First-principles data

orthorhombic Ag1 Rb2 Te4 V1 (No. 70) | r²SCAN+rVV10 | magnetic moment per atom 0.00 μB/atom
triclinic Al1 Be1 N5 Si2 Zn1 (No. 1) | r2SCAN | volume 9.5 Å³/atom
rhombohedral Hf1 N2 Zr1(10-14) (No. 166) | r2SCAN | electron work function 2.10 eV
cubic Cd1 Mn3 Te4 (No. 215) | r²SCAN+rVV10 | volume 31.8 Å³/atom
trigonal Al2 Ca1 N4 Si1 (No. 152) | HSE06 | calculated bandgap energy 4.46 eV
triclinic Sn2(AsO4)(PO4)(OH)2·2H2O(001) (No. 1) | r2SCAN | surface energy σ 0.37 J/m²
tetragonal lead tellurite (PbTeO3) (No. 76) | derived from HSE06, and from the study of self-trapping (r²SCAN, with the carrier's self-interaction removed) | calculated band gap minus the self-trapped hole level depth 2.40 eV
cubic Au1 Li3 O1 (No. 221) | r²SCAN+rVV10 | G 38 GPa | Young's modulus E 94 GPa
Sr3Ag2As3 (C2/c) | r2SCAN | volume 26.9 Å³/atom
orthorhombic As2 Ca3 Cs4 S2 (No. 66) | HSE06+D3 | calculated minimum direct band gap 2.78 eV | calculated energy gap including spin-orbit interaction 2.68 eV | volumetric mass density 3.71 g cm⁻³ | ΔE vs. competing phases 75 meV per atom
cubic C1 Pt26 Rh6 (No. 221) | r2SCAN | volumetric mass density 19.35 g cm⁻³ | cohesive energy of the solid 5.69 eV atom⁻¹ | electronic DOS g(EF) 1.259 per eV per atom
orthorhombic Cs1 Cu1 S1 (No. 63) | rev-vdW-DF2 | volumetric mass density 3.82 g cm⁻³ | ΔE vs. competing phases -40 meV per atom
CaCu5-type ThNi5(10-10) | r2SCAN | surface energy σ 2.10 J/m²
tetragonal Ge1 Si1 W6(001) (No. 99) | r2SCAN (remark: on the Si side of (001), nearest to Si) | r2SCAN H2O* dissociation barrier 0.22 eV | r²SCAN transition state energy for dissociative chemisorption of H2O -0.03 eV
cubic Ac1 Pt3 (No. 221) | r2SCAN | magnetic moment per atom 0.00 μB/atom
Cs3VSe4 (Pnma) | HSE06 | calculated minimum direct band gap 2.40 eV | calculated energy gap including spin-orbit interaction 2.37 eV
SmHfTaO6 (P212121), (201) surface, against: GaAs | HSE06, as a correction to r²SCAN (remark: about 0.9 eV more on a face of like energy; 4f levels left out) | IP_HSE06 7.33 eV | EA (HSE06) 1.48 eV
Ca2ThMoO4(PO4)2 (I41/amd) | r2SCAN | volumetric mass density 4.58 g cm⁻³ | ΔE vs. competing phases 33 meV per atom | cohesive energy of the solid 6.16 eV atom⁻¹
Ge2Si5H2 (Aem2), (102) surface | r²SCAN+D4 (remark: may be polar) | surface energy σ 0.85 J/m²
triclinic Ni7 Pd1 Si8 (No. 2) | r2SCAN | compression modulus 178 GPa
triclinic Cr1 Mn2 O6 Sb1 (No. 2) | r²SCAN+U | compression modulus 163 GPa
Sm2Ir2O7 (Fd-3m) | r2SCAN | G 82 GPa | Young's modulus E 218 GPa
monoclinic dysprosium iodate (Dy(IO3)3) (No. 14) | G0W0 with the Bethe-Salpeter equation (from r²SCAN) (remark: 4f levels left out) | calculated G0W0+BSE optical gap 4.65 eV | lowest direct exciton energy (G0W0+BSE) 4.71 eV | calculated binding energy of the exciton associated with the optical gap 1.07 eV
monoclinic Ba2 O11 Te2 V2 (No. 11) | r2SCAN | volume 16.3 Å³/atom [measured: volume = 16.18 Å³/atom (293 K, diffraction)]
Fe9GaGe2 (P4/mmm) | r2SCAN | G 69 GPa | Young's modulus E 181 GPa
tetragonal Al1 Ga1 Sb2 (No. 122) | r2SCAN | volume 29.1 Å³/atom
SiO2 (Pm-3m) | r2SCAN | volumetric mass density 1.42 g cm⁻³ | ΔE vs. competing phases 25 meV per atom | cohesive energy of the solid 6.45 eV atom⁻¹ [measured: SiO2 (phase not stated): density = 2.65 g/cm³ (crystalline), cohesive energy = 445.8 kcal/mol (crystalline)]
rhombohedral F6 Pd1 Sr1 (No. 148) | r2SCAN | ΔEf -2.59 eV atom⁻¹
monoclinic C4 U1 Zr3 (No. 13) | r2SCAN | volume 13.7 Å³/atom
rhombohedral Ni1 O12 Ti1 W3 (No. 148) | HSE06 | calculated minimum direct band gap 4.07 eV | volumetric mass density 4.69 g cm⁻³ | ΔE vs. competing phases 19 meV per atom
ZrSi2 (P6222) | r²SCAN+rVV10 | ΔEf -0.52 eV atom⁻¹ [measured: ZrSi2 (Cmcm): formation enthalpy = -162 kJ/mol, or -0.559 eV/atom]
rhombohedral Bi2 K6 O1 (No. 148) | r²SCAN+rVV10 | volume 33.9 Å³/atom